Calculations on neutral interstitial oxygen in wurtzite beryllium oxide (space group P63mc, No. 186) (36 atoms per supercell) with PBEsol yield a calculated widest gap near the Fermi level of 5.810 eV and a calculated gap between filled and empty levels of 5.810 eV. When undoped BeO (P63mc) is measured, the band gap is 10.59 eV (ground-state structure, not zinc-blende).
Calculations on the neutral zinc vacancy (site 2 of 2) in Zn5C2Te (space group P31m, No. 157) (24-atom supercell, -2% in-plane biaxial strain, (0001)-oriented in the ordered crystal's frame) with WC yield a calculated widest gap near the Fermi level of 0.335 eV and a calculated gap between filled and empty levels of 0.000 eV.
With PBE, we obtain for lithium on the lead site in PbB2SiO6 (space group R-3, No. 148) (1 of 4 replaced) a calculated widest gap near the Fermi level of 4.679 eV and a calculated gap between filled and empty levels of 0.000 eV.
With rSCAN, we obtain for InGa3O6 (space group R3) a calculated widest gap near the Fermi level of 2.811 eV and a calculated gap between filled and empty levels of 2.811 eV. Experiment gives (In0.25Ga0.75)2O3 (alloy) a band gap of 4.55 eV (film).
Calculations on yttrium orthoaluminate (space group R32, No. 155) with HSE06@PBE yield a calculated widest gap near the Fermi level of 5.986 eV and a calculated gap between filled and empty levels of 5.986 eV.
With HSE06@PBE, we obtain for bromine on the sulfur site in Li2AgNbS4 (space group P-42m, No. 111) (doped with 6.25% bromine) a calculated widest gap near the Fermi level of 1.987 eV, a calculated gap between filled and empty levels of 1.288 eV, a net spin moment of the cell of 1 μB and a largest spin moment on one atom of 0.423 μB.
With RPBE, we obtain for cadmium sulfide (space group Imm2, No. 44) (at a (110) biaxial strain of -1%) a calculated widest gap near the Fermi level of 1.202 eV and a calculated gap between filled and empty levels of 1.202 eV. Experiment gives unstrained CdS (P63mc) a band gap of 2.4 eV (bulk).
With HSE06@PBE, we obtain for a neutral H vacancy in Cs2HF (space group R-3m) (28-atom cell) a calculated widest gap near the Fermi level of 3.041 eV, a calculated gap between filled and empty levels of 1.115 eV, a net spin moment of the cell of 1 μB and a largest spin moment on one atom of 0.013 μB.
Calculations on a neutral Si vacancy in β-Si3N4 (space group P63/m) (42-atom cell) with PBE (remark: doubtful: the moment doesn't fit the electron count, so bands are partly filled on this k-mesh) yield a calculated widest gap near the Fermi level of 3.723 eV and a calculated gap between filled and empty levels of 0.000 eV. When undoped Si3N4 (amorphous) is measured, the band gap is 5.0 eV (stoichiometric).
Calculations on the neutral lead vacancy (3-fold site) in tetragonal red lead (28 atoms per supercell) with PBE yield a calculated widest gap near the Fermi level of 0.610 eV and a calculated gap between filled and empty levels of 0.610 eV. As measured, undoped Pb3O4 (P42/mbc) has a band gap of 2.1 eV (diffuse reflectance spectroscopy).
With HSE03, we obtain for Y2TaNbO8 (space group C2, No. 5) a calculated widest gap near the Fermi level of 4.911 eV and a calculated gap between filled and empty levels of 4.911 eV.
Calculations on phosphorus on the tellurium site (site 4 of 5) in W2Mo2Te5SSe2 (space group Cm, No. 8) (1 of 10 replaced) with r²SCAN+rVV10 yield a calculated widest gap near the Fermi level of 0.437 eV and a calculated gap between filled and empty levels of 0.000 eV.
Calculations on the neutral cadmium vacancy in CdScInO4 (space group R3m, No. 160) (28 atoms per supercell) with HSE06 yield a calculated widest gap near the Fermi level of 1.535 eV, a calculated gap between filled and empty levels of 0.861 eV, a net spin moment of the cell of 2 μB and a largest spin moment on one atom of 0.607 μB.
With PBE, we obtain for boron on the germanium site in ilmenite-type zinc metagermanate (doped with 25% boron) a calculated widest gap near the Fermi level of 1.831 eV and a calculated gap between filled and empty levels of 0.000 eV.
Calculations on bismuth on the zinc site in IGZO (space group R3m, No. 160) (1 of 4 replaced) with PBEsol yield a calculated widest gap near the Fermi level of 1.113 eV and a calculated gap between filled and empty levels of 0.000 eV. In experiments on undoped InGaZnO4 (R-3m), the band gap is 3.27 eV (powder, optical gap).
With PBEsol, we obtain for Al3GaP4 (space group P-43m) a calculated widest gap near the Fermi level of 1.514 eV and a calculated gap between filled and empty levels of 1.514 eV.
Calculations on Mo3SSe4Te (space group Cm) with HSE06 yield a calculated widest gap near the Fermi level of 1.218 eV and a calculated gap between filled and empty levels of 1.218 eV.
With HSE06@PBE, we obtain for phosphorus on the oxygen site (site 7 of 8) in SnSiO4 (space group P21, No. 4) (1 of 16 replaced) a calculated widest gap near the Fermi level of 2.523 eV, a calculated gap between filled and empty levels of 2.523 eV, a net spin moment of the cell of 1 μB and a largest spin moment on one atom of 0.315 μB.
Calculations on tetragonal zirconium oxysulfide (space group P4/nmm, No. 129) with HSE06@PBE yield a calculated widest gap near the Fermi level of 1.883 eV and a calculated gap between filled and empty levels of 1.883 eV.
With PBE, we obtain for Al2PSb (space group R3m, No. 160) a calculated widest gap near the Fermi level of 0.426 eV and a calculated gap between filled and empty levels of 0.426 eV.
Calculations on GaAlSb2 (space group R3m, No. 160) with HSE06@PBE yield a calculated widest gap near the Fermi level of 1.164 eV and a calculated gap between filled and empty levels of 1.164 eV.
With PBE, we obtain for YLuTa2O8 (space group P2, No. 3) a calculated widest gap near the Fermi level of 4.114 eV and a calculated gap between filled and empty levels of 4.114 eV.
With PBEsol, we obtain for Al substituting for Hf (6-fold site) in Hf5SiN8 (space group F-43m) (20% Al) (remark: doubtful: the moment doesn't fit the electron count, so bands are partly filled on this k-mesh) a calculated widest gap near the Fermi level of 1.400 eV and a calculated gap between filled and empty levels of 0.000 eV.
With LDA, we obtain for In3SbS2Se4 (space group Cm, No. 8) a calculated widest gap near the Fermi level of 0.330 eV and a calculated gap between filled and empty levels of 0.330 eV.
Calculations on arsenic on the germanium site (next to 4 Ge) in Ge2Si (space group Imma, No. 74) (1 of 20 replaced) with PW91 yield a calculated widest gap near the Fermi level of 0.431 eV and a calculated gap between filled and empty levels of 0.000 eV.
Calculations on bismuth on the germanium site in GeSi9 (space group I-4, No. 82) (1 of 4 replaced) with r2SCAN yield a calculated widest gap near the Fermi level of 0.638 eV and a calculated gap between filled and empty levels of 0.000 eV.
With SCAN, we obtain for a neutral S vacancy (site 1 of 4) in HgZnGa4S8 (space group P1) (28-atom cell) a calculated widest gap near the Fermi level of 2.009 eV and a calculated gap between filled and empty levels of 2.009 eV.
Calculations on indium on the aluminum site (site 5 of 6) in Al6PAs5 (space group P3m1, No. 156) (1 of 18 replaced) with HSE06@PBE yield a calculated widest gap near the Fermi level of 1.974 eV and a calculated gap between filled and empty levels of 1.974 eV.
Calculations on the neutral copper interstitial in ScGaO3 (space group Cm, No. 8) (30 atoms per supercell) with r2SCAN yield a calculated widest gap near the Fermi level of 1.068 eV and a calculated gap between filled and empty levels of 0.298 eV.
With PBE+D3(BJ), we obtain for the neutral sulfur vacancy (site 3 of 4) in W3MoS8 (space group Pmm2, No. 25) (24 atoms per supercell) a calculated widest gap near the Fermi level of 0.321 eV and a calculated gap between filled and empty levels of 0.321 eV. When Mo0.25W0.75S2 (alloy, P63/mmc) is measured, the band gap is 2.27 eV (1 layer, 300 K, scanning tunnelling spectroscopy).
With PBE0@PBE, we obtain for the neutral helium interstitial in zirconia (space group Pnma, No. 62) (24 atoms per supercell) a calculated widest gap near the Fermi level of 7.021 eV and a calculated gap between filled and empty levels of 7.021 eV. Measurements on undoped ZrO2 (P21/c) find a band gap of 5.5 eV.
Calculations on the neutral tellurium vacancy (site 4 of 4) in a sheet of Bi2Sb2SeSTe4 (20 atoms per supercell) with AM05 yield a calculated widest gap near the Fermi level of 0.310 eV and a calculated gap between filled and empty levels of 0.310 eV.